First-principles data

- delafossite AgAlO2 (R-3m), -2.4% uniaxial strain along [1-100]: HSE06 a 2.842 Å, c-axis lattice parameter 18.37 Å, theoretical density 6.368 g/cm^3, mean NN distance 1.943 Å, minimum first-shell coordination distance d<sub>min</sub> of Al 1.889 Å, longest Al bond length in the first coordination shell 1.924 Å [experimental value: unstrained AgAlO2 (3-layer polytype, R-3m): a = 2.887, c = 18.316 Å (powder XRD)]